Calculated properties

- Fe2Pt3Ni2 in R3m: DFT-PBEsol mean atomic volume 13.0 A^3/atom
- BeMnTe<sub>2</sub> in I-42d: DFT (r2SCAN) (remark: not the ground state) mean atomic volume 27.0 A^3/atom
- Na<sub>3</sub>NbSe<sub>2</sub>Te<sub>2</sub> in Fmm2: PET-OMat-S (machine-learned potential) mean atomic volume 30.0 A^3/atom
- Cd3Zn3S2Se4 in P3m1: DFT (LDA) mean atomic volume 23.1 A^3/atom
- VNiSi<sub>3</sub> in P2/m: DFT (r2SCAN) (remark: doubtful) mean atomic volume 14.2 A^3/atom
- C6H3F5O3Se in P-1, at 0.5 GPa: MACE-MPA-0+D3(BJ) (machine-learned potential) mean atomic volume 11.3 A^3/atom
- ZnTl<sub>3</sub>AsSe<sub>4</sub> in P1, -1% biaxial strain in the (001) plane: DFT (r2SCAN) mean atomic volume 28.8 A^3/atom
- rock-salt terbium monotelluride, -1% biaxial strain in the (110) plane: MACE-MPA-0 (machine-learned potential) mean atomic volume 29.2 A^3/atom [measured: unstrained TbTe (Fm-3m): volume = 28.51 Å³/atom (diffraction)]
- WC-type zirconium monotelluride, -1.2% uniaxial strain along [11-20]: r2SCAN-L mean atomic volume 24.2 A^3/atom [measured: unstrained ZrTe (P-6m2): volume = 23.63 Å³/atom (diffraction)]
- InScTl<sub>2</sub>Se<sub>4</sub> in P2/m: DFT-PBEsol mean atomic volume 25.8 A^3/atom
- YInGaN3 in Imm2: DFT-PBEsol mean atomic volume 12.2 A^3/atom
- Co<sub>5</sub>PdNi<sub>2</sub> in R3m, at 5 GPa: DFT-PBEsol mean atomic volume 10.8 A^3/atom
- La<sub>6</sub>In<sub>2</sub>N in Fm-3m: DFT-PBEsol mean atomic volume 28.5 A^3/atom
- Ir<sub>3</sub>CuAl<sub>4</sub> in P2/m: DFT-PBEsol mean atomic volume 13.5 A^3/atom
- AgCuHgSnSe<sub>4</sub> in Ama2: DFT-PBEsol mean atomic volume 25.7 A^3/atom
- CoNi<sub>2</sub>Se<sub>4</sub> in C2/m, +0.5% biaxial strain in the (010) plane: DFT (r2SCAN) mean atomic volume 16.4 A^3/atom